Computed values

- hafnium titanium oxide (HfTi₃O₈) (No. 12), ε_biax = +1.5% in the (100) plane: PBEsol first-shell Ti bond distance (max.) 2.010 Å, out-of-plane strain normal to (100) -1.905 %
- niobium selenide (NbSe₂), 2D sheet, strained -0.75% along both in-plane axes: PBE minimum optical phonon frequency ω_min at the Γ point (imaginary modes negative) 125.8 cm-1
- Ni4SiGe3 (Pm), -0.75% biaxial strain in the (010) plane: SevenNet-l3i5 (machine-learned potential) strain energy 0.474 meV/atom, mean in-plane stress σ∥ (positive = tensile) -0.784 GPa
- NiSi (Pmmn), +1.2% biaxial strain in the (100) plane: PET-MAD-S 1.6 (machine-learned potential) cell volume per atom 11 Å^3/atom [measured: unstrained NiSi (Pnma): volume 12.10 Å³/atom (diffraction)]
- Ta3Nb3C2As4 (P-3m1): MACE-MPA-0 (machine-learned potential) (remark: without LO-TO splitting) highest optical phonon frequency at Γ 539 cm-1
- VHfSSe₃ (No. 6): r²SCAN+rVV10 magnetic moment per atom 0.2 μB/atom
- vanadium tantalum oxide (VTaO₄) (No. 36): r2SCAN effective mass of electrons 1.52 mₑ
- copper gallium sulfide (CuGaS₂) (No. 156): LDA formation energy from the elements -0.6 eV/atom
- HfTa2W2C5 (Imm2): r2SCAN lattice constant a 3.148 Å, b lattice parameter 4.459 Å, c-axis length 15.74 Å, density 14.56 g cm⁻³, nearest-neighbor distance averaged over all atoms 2.209 Å, shortest W–neighbor distance in the first coordination shell 2.192 Å
- HfMoO4 (P4/mmm): vdW-DF-cx (remark: not the ground state) magnetic moment per atom 0.3 μB/atom
- indium thallium gallium telluride (In₂TlGaTe₄) (No. 23): PBEsol first-shell In bond distance (max.) 3.564 Å
- InSbNP (P3m1): PBE+D3(BJ) lattice constant a 3.623 Å, c-axis length 7.922 Å, density 5.191 g cm⁻³, nearest-neighbor distance averaged over all atoms 2.339 Å
- hafnium nickel germanide (HfNiGe) (No. 216), ε_biax = +2% in the (001) plane: PBEsol minimum optical phonon frequency ω_min at the Γ point (imaginary modes negative) 182.3 cm-1
- Hf₆VSiC₄ (No. 187): PBEsol cell volume per atom 14 Å^3/atom
- indium gallium cadmium oxide (InGaCdO₄) (No. 160): rSCAN computed bandgap energy 1.2 eV
- cobalt sulfide (CoS) (No. 129), fixed FeS cell: LDA (VWN) magnetic moment per atom 0.1 μB/atom